Simulation summary

hexagonal Li3SrGa8 (P6/mmm) by DFT (r2SCAN) -> magnetic moment 0.0 Bohr magnetons per atom
MnAlGe (P4/nmm) by DFT-PBE -> magnetic moment 0.0 Bohr magnetons per atom [expt.: saturation moment per atom 0.567 μB (Cu2Sb type)]
tetragonal V9Ir3Si4 (P-4m2) by DFT (r2SCAN) -> magnetic moment 0.0 Bohr magnetons per atom
monoclinic Li3Mg4Al3O10 (C2/m) by DFT (r2SCAN) -> magnetic moment 0.0 Bohr magnetons per atom
LiZnP (P63mc) by DFT (r2SCAN) -> magnetic moment 0.0 Bohr magnetons per atom
orthorhombic Cu2MnGeS4 (Pmn2_1) by r2SCAN+rVV10 -> magnetic moment 0.0 Bohr magnetons per atom
trigonal BiTiOsO6 (P312) by DFT (r2SCAN) -> magnetic moment 0.0 Bohr magnetons per atom
monoclinic Sr2CrOsO6 (P2_1/m) by r2SCAN+U -> magnetic moment 0.0 Bohr magnetons per atom [expt.: Sr2CrOsO6 (R-3): saturation moment per atom 0.022 μB (polycrystal, 4.5 K, vibrating-sample magnetometry up to 35 T)]
tetragonal CsLa2Br5 (I4/mcm) by r2SCAN+rVV10 -> magnetic moment 0.0 Bohr magnetons per atom
rhombohedral K3SbSe4 (R3c) by HSEsol -> magnetic moment 0.0 Bohr magnetons per atom
orthorhombic Na4CoO4 (P2_12_12_1) by DFT (r2SCAN) -> magnetic moment 0.0 Bohr magnetons per atom
tetragonal Ti2Pd2In (P4/mbm) by DFT (r2SCAN) -> magnetic moment 0.0 Bohr magnetons per atom
rhombohedral K3TeO3F3 (R3) by r2SCAN+rVV10 -> magnetic moment 0.0 Bohr magnetons per atom
beta-MnGa2S4 by DFT (r2SCAN) -> magnetic moment 0.0 Bohr magnetons per atom
orthorhombic BaSn6 (Cmcm) by DFT (r2SCAN) -> magnetic moment 0.0 Bohr magnetons per atom
monoclinic ScSi(SH)S3 (Cm) by r2SCAN+rVV10 -> magnetic moment 0.0 Bohr magnetons per atom